First-principles data

| compound | symmetry | case | method | remark | result | expt. |
|---|---|---|---|---|---|---|
| trigonal PdNiAu2Sn4 | #164 | under biaxial strain of +1.2% in the (0001) plane | DFT (PBEsol) | - | density of states within about 0.2 eV of the Fermi level 0.441 states/eV per atom; energy relative to the unstrained cell 2.495 meV/atom; mean in-plane stress, positive in tension 1.675 GPa | - |
| tetragonal AuInSi | #107 | - | DFT (PBEsol) | - | density of states within about 0.2 eV of the Fermi level 0.454 states/eV per atom; mean Fermi velocity 9.588 10⁵ m/s | - |
| B2 NiAl | Pm-3m | - | DFT (PBE) | - | density of states within about 0.2 eV of the Fermi level 0.424 states/eV per atom; mean Fermi velocity 7.240 10⁵ m/s; shear modulus (Hill average) 71.89 GPa; Young's modulus (Hill average) 187.6 GPa; elastic constant C11 205.4 GPa; elastic constant C12 137.2 GPa | shear modulus 70 GPa (single crystal, aggregate average of measured single-crystal constants), Young's modulus 206 GPa (B2), C11 212 GPa, C12 143.2 GPa (single crystal) |
| tetragonal Sr2NbPbO6 | #123 | - | TPSS | - | density of states within about 0.2 eV of the Fermi level 0.057 states/eV per atom | - |
| tetragonal barium manganese arsenide | #139 | under biaxial strain of +0.5% in the (001) plane | DFT-LDA | doubtful | density of states within about 0.2 eV of the Fermi level 0.353 states/eV per atom | - |
| BaSn2PAs | P4mm | - | rSCAN | doubtful | density of states within about 0.2 eV of the Fermi level 0.400 states/eV per atom | - |
| hexagonal LiVNBr | #187 | at a pressure of 4 GPa | r2SCAN meta-GGA | - | density of states within about 0.2 eV of the Fermi level 0.220 states/eV per atom; spin polarisation near the Fermi level 85.66 %; largest spin moment on one atom 1.041 μB | - |
| hexagonal CrMoCN | #187 | - | r2SCAN meta-GGA | - | density of states within about 0.2 eV of the Fermi level 0.375 states/eV per atom | - |
| orthorhombic BaSrNiO3 | #44 | at a pressure of 3 GPa | DFT (PBEsol) | doubtful | density of states within about 0.2 eV of the Fermi level 0.353 states/eV per atom; spin polarisation near the Fermi level -22.87 % | - |
| cubic WRu2 | #227 | - | rev-vdW-DF2 | - | density of states within about 0.2 eV of the Fermi level 1.298 states/eV per atom | - |
| Ag | Fm-3m | at 3 GPa | WC | - | density of states within about 0.2 eV of the Fermi level 0.259 states/eV per atom; mean Fermi velocity 14.31 10⁵ m/s | - |
| hexagonal NiIn3 | #194 | - | DFT (PBE) | doubtful | density of states within about 0.2 eV of the Fermi level 0.447 states/eV per atom | - |
| rhombohedral AgCuPdSn | #160 | - | PBEsol+D3(BJ) | - | density of states within about 0.2 eV of the Fermi level 0.340 states/eV per atom | - |
| tetragonal CoNiCu2 | #99 | - | RPBE | - | density of states within about 0.2 eV of the Fermi level 0.693 states/eV per atom; mean Fermi velocity 3.471 10⁵ m/s; spin polarisation near the Fermi level -55.92 %; largest spin moment on one atom 1.705 μB | - |
| Cs2Zn3GeAs4 | C222 | on the lattice of Rb2Zn3GeAs4 | DFT (PBEsol) | - | density of states within about 0.2 eV of the Fermi level 0.119 states/eV per atom | - |
| tetragonal Cr2Tl | #139 | uniaxial [001] strain of +1% | DFT (PBEsol) | - | density of states within about 0.2 eV of the Fermi level 0.931 states/eV per atom; mean Fermi velocity 2.958 10⁵ m/s; energy relative to the unstrained cell 0.226 meV/atom; uniaxial stress, positive in tension 0.765 GPa | - |
| monoclinic OsFeNi6 | #12 | - | r2SCAN meta-GGA | - | density of states within about 0.2 eV of the Fermi level 1.095 states/eV per atom; spin polarisation near the Fermi level -29.56 %; largest spin moment on one atom 3.254 μB | - |
| tetragonal HfCoNiSi2 | #119 | under biaxial strain of +2.4% in the (001) plane | DFT (PBE) | - | density of states within about 0.2 eV of the Fermi level 0.824 states/eV per atom | - |
| hexagonal palladium silicide | - | at a pressure of 7.5 GPa | rev-vdW-DF2 | - | density of states within about 0.2 eV of the Fermi level 0.222 states/eV per atom | - |
| monoclinic Ti2HfMoC4 | #12 | uniaxial [010] strain of -2.4% | rSCAN | - | density of states within about 0.2 eV of the Fermi level 0.323 states/eV per atom | - |
| monoclinic BaSr3Pb4 | #8 | under biaxial strain of +1% in the (001) plane | DFT (PBE) | - | density of states within about 0.2 eV of the Fermi level 0.459 states/eV per atom; energy relative to the unstrained cell 1.343 meV/atom; mean in-plane stress, positive in tension 0.585 GPa | - |
| D023 HfAl3 | I4/mmm | - | revTPSS | - | density of states within about 0.2 eV of the Fermi level 0.287 states/eV per atom | - |
| tetragonal Sr2PdCdO4 | #123 | - | DFT (PBEsol) | doubtful | density of states within about 0.2 eV of the Fermi level 0.234 states/eV per atom | - |
| orthorhombic FeCoPdIr | #47 | - | revPBE | - | density of states within about 0.2 eV of the Fermi level 1.085 states/eV per atom; mean Fermi velocity 3.122 10⁵ m/s; spin polarisation near the Fermi level -0.53 %; largest spin moment on one atom 2.845 μB | - |